First-principles data

* actinium oxyfluoride in F-43m: DFT-r2SCAN theoretical E_gap 4.76 eV
* lead bismuth oxybromide in I4mm: HSE06+D3 theoretical E_gap 2.60 eV [measured: PbBiO2Br (alloy, I4/mmm): band gap 2.3 eV (absorption edge in diffuse reflectance at ambient pressure)]
* Ag2HgSiTe4 in I-4: DFT-HSE06 theoretical E_gap 1.17 eV
* PbBi2Te4 in R-3m: HSE06+D3 theoretical E_gap 0.77 eV [measured: band gap 0.23 eV (an indirect gap, at 17 K, by angle-resolved photoemission, on a single crystal)]
* TlCaAsO4·6H2O in Pmn21: an optimally tuned hybrid with spin-orbit coupling theoretical E_gap 7.18 eV
* CuAlTe2 in I-42d: DD-RSH-CAM with spin-orbit coupling theoretical E_gap 2.33 eV [measured: band gap 2.06 eV]
* CaO3 in Aea2: DFT-r2SCAN theoretical E_gap 3.01 eV
* La5CS4 in C2/m: DFT-r2SCAN theoretical E_gap 0.00 eV